KSbS<sub>2</sub> (R-3m, No. 166) by PBE => calculated minimum vertical band gap 1.403 eV [measured: KSbS2 (C2/c): band gap = 1.67 eV (polycrystal, 300 K, database entry flagged as not calculated)]
SnSi<sub>7</sub>C<sub>8</sub> (P3m1, No. 156), +1.6% biaxial strain in the (0001) plane, other dimensions held by GFN1-xTB (tight binding) => strain-induced change in total energy 9.281 meV/atom, direction-averaged in-plane stress σ<sub>ip</sub> (positive for tension) 7.778 GPa
YSc<sub>2</sub>AlN<sub>4</sub> (I-4m2, No. 119), -0.75% biaxial strain in the (001) plane by PBEsol => volume per atom 11.4 A^3/atom
scandium niobate (P-4m2, No. 115), at 9 GPa by PBEsol => lowest zone-center optical phonon frequency (negative if imaginary) -121.1 1/cm, direction-averaged optical dielectric constant 6.903
Y2GeSiO7 (Cm), +0.75% biaxial strain in the (010) plane by MACE-MPA-0 (machine-learned potential) => strain-induced change in total energy 0.947 meV/atom, direction-averaged in-plane stress σ<sub>ip</sub> (positive for tension) 1.447 GPa
Sr2MgReSe6 (Fm-3m) by MACE-MPA-0 (machine-learned potential) (remark: without LO-TO splitting) => ω<sub>max</sub>(Γ) 255 1/cm
B2PN, sheet, +1.6% uniaxial strain along a shortest lattice vector, other dimensions held by GFN1-xTB (tight binding) => calculated minimum vertical band gap 1.673 eV
RbKAl<sub>2</sub>Br<sub>8</sub> (Cmmm, No. 65) by PBEsol (remark: without LO-TO splitting) => ω<sub>max</sub>(Γ) 324 1/cm
copper indium telluride (R3m, No. 160), +1.6% biaxial strain in the (0001) plane by PBE => density of states within about 0.2 eV of the Fermi energy 0.118 states/eV per atom
PbGeSi<sub>14</sub> (P-42m, No. 111), +0.8% uniaxial strain along [001] by PBE => average Poisson strain -0.218 %
Pt<sub>2</sub>GeSi (Pmc2<sub>1</sub>, No. 26) by LAK (remark: doubtful: it includes the strain energy of another functional's geometry) => ΔH<sub>f</sub> -0.47 eV/atom
NiCu<sub>2</sub>Zn (P4/mmm, No. 123) by optB86b-vdW => volume per atom 11.7 A^3/atom [measured: volume = 12.01 Å³/atom (diffraction)]
Zr2SiN3 (P-3m1) by MACE-MPA-0 (machine-learned potential) => lowest zone-center optical phonon frequency (negative if imaginary) 125.0 1/cm
ZrNbMo<sub>2</sub> (P2/m, No. 10) by PBEsol (remark: without LO-TO splitting) => ω<sub>max</sub>(Γ) 245 1/cm
VGeSi (I4mm) by PBEsol => DOS at E<sub>F</sub> 0.428 states/eV per atom, mean Fermi velocity ⟨v<sub>F</sub>⟩ 4.919 10⁵ m/s
Ba<sub>2</sub>PSbS<sub>6</sub> (Fm-3m, No. 225) by LDA => volume per atom 22.5 A^3/atom